[BLYP] Ba1 O6 Pb1 Ti2 (#225): theoretical Eg = 1.76 eV
[r²SCAN] Fe3Ni3Si2 (Pmmm), +2% biaxial strain in the (100) plane: theoretical Eg = 0.00 eV
[GGA-PBE] Nb2Pb4C3Ge3 (P3m1): theoretical Eg = 0.00 eV
[PBE0] cubic perovskite cesium lead bromide, -2.4% uniaxial strain along [111], other dimensions held: theoretical Eg = 2.83 eV
[GGA-PBEsol] ScGe2SbTe5 (P3m1), -3% biaxial strain in the (0001) plane, other dimensions held: theoretical Eg = 0.20 eV
[HSE06@PBE] C1 O8 Si2 Sn1 (#156): theoretical Eg = 4.69 eV
[GGA-PBE] Ag2 Au1 Pb2 (#41), on the lattice of AuAg2In2: theoretical Eg = 0.00 eV
[GGA-PBE] Cu1 F6 Sn1 (#148), +1% uniaxial strain along [0001]: theoretical Eg = 0.00 eV
[HSE06@PBE] Al1 B7 N8 (#35), -1% uniaxial strain along [001]: theoretical Eg = 5.33 eV
[HSE06@PBE] Al1 Hg1 In1 Te4 (#82): theoretical Eg = 1.67 eV
[GGA-PBEsol] ordered RuGe0.75Si0.25 (#146), -2.25% biaxial strain in the (0001) plane, other dimensions held (remark: doubtful: the gap is so narrow that the bands may be crossed or inverted): theoretical Eg = 0.14 eV
[GGA-PBEsol] Al1 Ga1 In1 Sb3 (#156), -2.4% biaxial strain in the (0001) plane (remark: doubtful: the gap is so narrow that the bands may be crossed or inverted): theoretical Eg = 0.03 eV
[HSE] ordered In0.5Al0.5Sb (#156): theoretical Eg = 1.18 eV
[HSE] gamma-copper(I) iodide: theoretical Eg = 2.68 eV [expt.: band gap 3.12 eV]
[rSCAN] Al1 In1 O3 (#155): theoretical Eg = 2.99 eV
[GGA-PBE] ordered Cd0.5Mg0.5Te (#156), at 1.5 GPa: theoretical Eg = 1.51 eV
[HSE06@PBE] ordered W0.5Mo0.5O3 (#35), at 6 GPa: theoretical Eg = 2.65 eV
[GW (G0W0 from PBE)] BN (P63/mmc), +2% biaxial strain in the (0001) plane: theoretical Eg = 5.04 eV [expt.: unstrained BN (h-BN, P63/mmc): band gap 6.1 eV]
[r²SCAN] Na4 O3 Sn1 (#9), -1.6% biaxial strain in the (100) plane: theoretical Eg = 2.14 eV
[GGA-PBE] O6 Pb1 Sr1 Ti2 (#121): theoretical Eg = 1.95 eV [expt.: Pb0.5Sr0.5TiO3 (alloy): optical gap 3.55 eV (film)]
[HSEsol] rock salt lead selenide (#225), started as rocksalt: theoretical Eg = 0.67 eV [expt.: band gap 0.26 eV (NaCl type, at L)]
[PBE0] Al1 B1 Sb2 (#115): theoretical Eg = 1.26 eV
[GW (G0W0 from PBE)] zinc blende indium phosphide (#216): theoretical Eg = 1.03 eV [expt.: band gap 1.34 eV (zinc blende, 300 K)]
[r²SCAN] InGaAl2N4 (Pmm2): theoretical Eg = 2.21 eV
[GW (G0W0 from PBEsol)] orthorhombic indium monosulfide: theoretical Eg = 1.52 eV [expt.: band gap 2.11 eV (orthorhombic, single crystal, 10 K, optical absorption)]
[HSE06@PBE] ordered Ge0.5Si0.5SSe (#5), -0.5% uniaxial strain along [001]: theoretical Eg = 2.48 eV
[HSE] CZTS (#31): theoretical Eg = 1.28 eV
[GGA-PBEsol] SnZnTe2 (I4/mcm): theoretical Eg = 0.00 eV
[SCAN] Ag1 N1 Sn1 (#186): theoretical Eg = 0.00 eV
[HSE] Hf3S4Se2, sheet: theoretical Eg = 1.56 eV
[rev-vdW-DF2] TiTeSe (P3m1): theoretical Eg = 0.00 eV
[HSE06@PBE] strontium cyanamide (#166), on the lattice of CaCN2: theoretical Eg = 4.75 eV